Within PBE+D3(BJ), HfSe$_2$ (space group P$\bar{3}$m1, no. 164) (under -0.75% of biaxial strain in the (0001) plane) is found to have a lattice constant a of 3.687 Å and a lattice constant c of 6.096 Å. In the lab, unstrained HfSe2 (octahedral coordination, P-3m1) shows a = 3.748, c = 6.159 Å.
Cobalt substituting for copper in fluorite-type Al$_2$Cu (25% Co) was studied in DFT-PBE, where its lattice constant a equals 5.761 Å, its mean distance from the doped site to its 8 nearest neighbours equals 2.429 Å and its change in volume per atom equals -1.311 %.
NbAs (space group I4$_1$md, no. 109) was studied in DFT-PBEsol, where its lattice constant a equals 3.440 Å and its lattice constant c equals 11.60 Å. Experimentally, it has a = 3.453, c = 11.672 Å.
Phosphorus substituting for sulfur in ZnS (space group Imm2, no. 44) (under +0.75% of biaxial strain in the (110) plane, 25% P) was studied in DFT-PBEsol, where its lattice constant a equals 3.765 Å, its lattice constant b equals 3.818 Å, its lattice constant c equals 5.399 Å, its mean distance from the doped site to its 4 nearest neighbours equals 2.305 Å and its change in volume per atom equals -0.087 %.
SnGe3SSe3 (space group Pm) was studied in rVV10, where its lattice constant a equals 4.559 Å, its lattice constant b equals 3.957 Å and its lattice constant c equals 11.22 Å.
Within DFT-PBEsol, TiSiGe (space group P2/c, no. 13) is found to have a lattice constant a of 4.842 Å, a lattice constant b of 8.621 Å, a lattice constant c of 4.838 Å, a density of 5.616 g/cm³, a mean distance to the nearest neighbour of 2.537 Å and a β of the conventional cell of 119.5 °.
Within DFT-PBE, ordered MgTe$_{0.5}$S$_{0.5}$ (space group P$\bar{4}$m2, no. 115) is found to have a lattice constant a of 4.323 Å and a lattice constant c of 6.046 Å.
Sn$_2$Si$_4$C$_5$Ge (space group Cm, no. 8) was studied in DFT-r2SCAN, where its lattice constant a equals 17.75 Å, its lattice constant b equals 3.245 Å, its lattice constant c equals 5.967 Å, its density equals 4.938 g/cm³, its mean distance to the nearest neighbour equals 1.991 Å and its β of the conventional cell equals 109.3 °.
Within DFT-PBE, In (space group Fm-3m) is found to have a lattice constant a of 4.768 Å, a density of 7.037 g/cm³, a mean distance to the nearest neighbour of 3.371 Å and a shortest distance between two atoms of 3.371 Å. As measured, In (distorted fcc, I4/mmm) has a density of 7.3 g/cm³.
Within r2SCAN+D3(BJ), ordered PtS$_{0.5}$SeTe$_{0.5}$ (space group P3m1, no. 156) is found to have a lattice constant a of 3.772 Å and a lattice constant c of 10.27 Å.
F substituting for O in HfZrS3O (space group Amm2) (1 in 4) was studied in DFT-PBE, where its lattice constant a equals 3.563 Å, its lattice constant b equals 8.679 Å, its lattice constant c equals 7.777 Å, its mean distance from the doped site to its 3 nearest neighbours equals 2.359 Å and its change in volume per atom equals 1.398 %.
Within DFT-PBE, rutile VO$_2$ is found to have a lattice constant a of 4.584 Å, a lattice constant c of 2.838 Å, a density of 4.619 g/cm³, a mean distance to the nearest neighbour of 1.922 Å and a shortest distance between two atoms of 1.922 Å. In experiments on it, a = 4.556, c = 2.86 Å (rutile, high-temperature form) and the density is 4.65 g/cm³ (tetragonal, theoretical density).